Calculated properties

Task: estimate the r2SCAN+rVV10 result for BaAu<sub>2</sub>Sb<sub>2</sub> (P2<sub>1</sub>/m).
Answer: net magnetic moment 0.0 μB per atom

Q: What does r2SCAN+rVV10 give for Tl3In3Al2S8 (Cc)?
A: The net magnetic moment is 0.0 μB per atom.

Task: estimate the DFT (r2SCAN) result for NbNi<sub>6</sub>Al (Pm-3m).
Answer: net magnetic moment 0.0 μB per atom

Q: What does DFT (r2SCAN) give for Zn<sub>3</sub>B<sub>7</sub>As<sub>2</sub>N<sub>7</sub> (P3)?
A: The net magnetic moment is 0.0 μB per atom.

Task: estimate the hybrid DFT (HSE06) result for rooseveltite (BiAsO<sub>4</sub>).
Answer: net magnetic moment 0.0 μB per atom

Task: estimate the DFT (r2SCAN) result for La<sub>3</sub>ThO<sub>5</sub>N (P2<sub>1</sub>/m).
Answer: net magnetic moment 0.0 μB per atom

Q: What does r2SCAN+rVV10 give for Cs<sub>5</sub>Sc<sub>12</sub>O<sub>8</sub>N<sub>8</sub> (P2/m)?
A: The net magnetic moment is 0.0 μB per atom.

Task: estimate the r2SCAN+rVV10 result for Ba<sub>3</sub>NiAs<sub>2</sub>Cl<sub>4</sub> (P2<sub>1</sub>/m) (remark: the magnetic order is undecided).
Answer: net magnetic moment 0.1 μB per atom

Q: What does DFT (r2SCAN) give for NaY<sub>7</sub>C<sub>4</sub> (P-6m2) (remark: the magnetic order is undecided)?
A: The net magnetic moment is 0.0 μB per atom.

Task: estimate the DFT (r2SCAN) result for Ni<sub>3</sub>Pd (I4/mmm).
Answer: net magnetic moment 0.7 μB per atom
In the lab, Ni0.75Pd0.25 (alloy, Fm-3m) shows a saturation moment per atom of 0.59 μB.

Task: estimate the DFT (r2SCAN) result for BiCuCl<sub>2</sub>F<sub>2</sub> (C2/c).
Answer: net magnetic moment 0.0 μB per atom

Task: estimate the DFT (r2SCAN) result for AgZn<sub>2</sub>AlSe<sub>4</sub> (I-42m).
Answer: net magnetic moment 0.0 μB per atom

Task: estimate the DFT (PBEsol) result for Ti4SiB7 (Cmcm).
Answer: net magnetic moment 0.0 μB per atom

Q: What does DFT (PBEsol) give for Cr3Si-type Mo<sub>3</sub>Al?
A: The net magnetic moment is 0.0 μB per atom.

Q: What does DFT (r2SCAN) give for Mg12O11(O2) (Cmme)?
A: The net magnetic moment is 0.0 μB per atom.

Q: What does DFT (r2SCAN) give for Fe<sub>2</sub>Ge (P-3m1)?
A: The net magnetic moment is 1.7 μB per atom.

Q: What does DFT (r2SCAN) give for Mn<sub>5</sub>NiPd<sub>20</sub>I<sub>2</sub> (P4mm) (remark: the magnetic order is undecided)?
A: The net magnetic moment is 0.3 μB per atom.

Q: What does DFT (r2SCAN) give for ZrW3O8 (P63mc)?
A: The net magnetic moment is 0.0 μB per atom.

Task: estimate the DFT (r2SCAN) result for Hf<sub>2</sub>N (R-3m).
Answer: net magnetic moment 0.0 μB per atom

Task: estimate the r2SCAN+U result for Co<sub>6</sub>O<sub>7</sub>(OH)<sub>5</sub> (P2<sub>1</sub>/m).
Answer: net magnetic moment 0.0 μB per atom

Q: What does DFT (r2SCAN) give for Nb<sub>3</sub>Al<sub>2</sub>C (P4<sub>1</sub>32)?
A: The net magnetic moment is 0.0 μB per atom.

Task: estimate the rev-vdW-DF2 result for TlGa<sub>8</sub>Br<sub>8</sub>Cl<sub>7</sub> (P1).
Answer: net magnetic moment 0.0 μB per atom

Q: What does DFT (r2SCAN) give for Nb2Si (Fddd)?
A: The net magnetic moment is 0.0 μB per atom.

Task: estimate the r2SCAN+D4 result for GaTiTe3Cl (P-3m1).
Answer: net magnetic moment 0.0 μB per atom